Calculated properties

At the PBE+D3(BJ) level, MoWTe4 (#31) shows a volume of 24.5 Å³/atom.
At the PET-OMAD-S (machine-learned potential) level, barium silicide (BaSi2) (#191) shows a volume of 24.4 Å³/atom. Measurements on it find a volume of 26.87 Å³/atom (diffraction).
At the PET-MAD-S 1.6 (machine-learned potential) level, stishovite (silicon(IV) oxide) (#136) shows a volume of 7.8 Å³/atom. In the lab, it shows a volume of 7.75 Å³/atom (diffraction).
At the Stillinger-Weber (force field) level, HgZn3S2Te2 (#156) shows a volume of 25.4 Å³/atom.
According to GGA-PBE, AlCsS2 (#227) has a volume of 33.2 Å³/atom.
According to SevenNet-l3i5+D3(BJ) (machine-learned potential), BeF2 (P6222) has a volume of 12.3 Å³/atom. Measurements on it find a volume of 12.43 Å³/atom (diffraction).
At the GGA-PBE level, Ta2Ag3NaSb2O12 (#146) shows a volume of 12.3 Å³/atom.
According to GGA-PBEsol, WTa (#65) has a volume of 16.5 Å³/atom.